| compound | symmetry | system | functional | mean atomic volume [Å³/atom] | lab value |
|---|---|---|---|---|---|
| Sc2O3 | R-3c | - | PBE0 | 11.6 | Sc2O3 (Ia-3): volume 11.89 Å³/atom (296 K, diffraction) |
| Be$_{2}$Ge$_{2}$As$_{3}$P | C2, No. 5 | - | r2SCAN meta-GGA | 19.2 | - |
| Ag$_{2}$HgSiTe$_{2}$Se$_{2}$ | Fmm2, No. 42 | nonmagnetic calculation | r²SCANh | 28.7 | - |
| OsPt$_{4}$ | R-3m, No. 166 | - | optB86b-vdW | 15.1 | - |
| ThPdAl$_{3}$ | I4mm, No. 107 | - | r2SCAN meta-GGA | 19.7 | - |
| monoclinic RbTaO3 | C2/m | - | r2SCAN meta-GGA | 16.7 | volume 16.53 Å³/atom (diffraction) |
| LiCu | Fd-3m | - | r2SCAN meta-GGA | 12.5 | - |
| FeTi$_{2}$O$_{2}$(PO$_{4}$)$_{2}$ | P2$_{1}$/c, No. 14 | - | r²SCAN+U | 11.7 | - |
| TiV$_{3}$C$_{4}$ | I4/mmm, No. 139 | - | r2SCAN meta-GGA | 9.2 | - |
| Zn2Te3O8 | C2/c | - | HSE06 hybrid DFT | 15.2 | volume 14.82 Å³/atom (diffraction) |
| Ta5V | Cmmm | - | r2SCAN meta-GGA | 17.5 | - |
| YScO$_{2}$(O$_{2}$) | P2$_{1}$/m, No. 11 | - | HSE06 hybrid DFT | 11.7 | - |
| Mg$_{3}$P$_{2}$ | P4$_{2}$/nmc, No. 137 | - | r²SCAN+rVV10 | 21.6 | Mg3P2 (Pn-3m): volume 20.75 Å³/atom (diffraction) |
| ZB InP | - | - | B3LYP | 26.8 | volume 25.27 Å³/atom (diffraction) |
| Tb$_{3}$RhGe$_{3}$ | C2/m, No. 12 | - | r2SCAN meta-GGA | 21.3 | - |
| Ni$_{2}$Bi$_{3}$ | R-3c, No. 167 | - | r²SCAN+rVV10 | 21.8 | - |